Calculated properties

Formula  Symmetry  System  experiment  Theory  Remark  Result
MnNb2Rh3  #123  -  -  SevenNet-l3i5 (machine-learned potential)  not the ground state; doubtful: it relaxed to a cell whose proportions differ from the given one's by over 8%  volume 15.4 Å³ per atom
Cd2Zn2S3Se  #35  -  -  r2SCAN0  -  calculated band gap 3.19 eV
Li3Au3H4F2  #8  -  -  SevenNet-l3i5+D3(BJ) (machine-learned potential)  -  volume 11.4 Å³ per atom
MgHN  #40  -  MgHN (P6/m): volume = 11.87 Å³/atom (300 K, diffraction)  PBEsol+D3(BJ)  -  volume 9.3 Å³ per atom
Zn4SSe2Te  #121  -  -  Stillinger-Weber (force field)  -  lowest optical phonon at the zone centre (negative if imaginary) 110.2 cm⁻¹
ordered Sr0.75Ca0.25O  #221  -  -  GGA-PBEsol  -  calculated band gap 3.21 eV
Sr4Ti3O10  I4/mmm  +1% biaxial strain in the (001) plane  -  r²SCAN  without LO-TO splitting  highest zone-center phonon 749 cm⁻¹
Mg4ZnCdSe6  #12  -  -  r²SCAN  -  formation energy -1.15 eV per atom
Al2BAs3  #119  with the lattice vectors of Al2BP3  -  DFT-LDA  -  lowest optical phonon at the zone centre (negative if imaginary) 48.34 cm⁻¹
YInSc2Te2  #99  +1.6% isotropic strain within the (001) plane  -  WC  -  calculated band gap 0.00 eV
VMoN  #129  -  -  r2SCAN+SOC  -  volume 11.0 Å³ per atom
HfOSe  #129  with the lattice vectors of HfOS  -  B1WC  -  calculated band gap 1.32 eV
LaSnC  #129  -  -  HSE  -  calculated band gap 0.00 eV
ordered Zr0.5Ti0.5Al  #123  -  -  PET-OMat-S (machine-learned potential)  -  highest zone-centre vibration of the computed cell 301.3 cm⁻¹
ordered Sn0.25Si0.5Ge0.25  #8  -  -  HISS  -  calculated band gap 0.69 eV
Ti2AlSn  #119  -  -  PET-OMat-S (machine-learned potential)  -  elastic constant C44 56.40 GPa; Poisson's ratio (Hill average) 0.267; longitudinal speed of sound in a polycrystal 5.819 km/s; transverse speed of sound in a polycrystal 3.279 km/s; elastic Debye temperature 415.4 K
Ti2TaCN2  #44  -  -  LDA (VWN)  -  density of states within about 0.2 eV of the Fermi level 0.374 states/eV per atom
AlB2-type TiB2  P6/mmm  -1.5% uniaxial strain along [11-20]  -  HSE  -  density of states within about 0.2 eV of the Fermi level 0.100 states/eV per atom; energy relative to the unstrained cell 4.071 meV/atom; uniaxial stress, positive in tension -10.47 GPa
CaLi2S2  #164  -  -  r2SCAN+D3(BJ)  -  volume 18.0 Å³ per atom
ZrTaSnS6  P3m1  at 3 GPa  -  r2SCAN+D3(BJ)  -  density of states within about 0.2 eV of the Fermi level 0.270 states/eV per atom
Ag2MgHgF6  #146  with the lattice vectors of Na2MgHgF6  -  G0W0+BSE  -  binding energy of the lowest direct exciton 0.939 eV; refractive index at 589 nm with excitons 1.709
IrNiSi4  #123  -  -  HSE  -  volume 14.0 Å³ per atom
AgCd2GaO4  #31  -  -  GGA-PBEsol  -  formation energy -1.10 eV per atom
CaNbP  #129  with the lattice vectors of CaZrP  -  GGA-PBEsol  -  density of states within about 0.2 eV of the Fermi level 0.886 states/eV per atom; Drude plasma energy (mean over directions) 2.736 eV; Drude plasma energy (in the basal plane) 3.016 eV; Drude plasma energy (along c) 2.065 eV; resistivity times mean free path, ρλ (mean over directions) 18.45 10⁻¹⁶ Ω m²; resistivity times mean free path, ρλ (in the basal plane) 16.49 10⁻¹⁶ Ω m²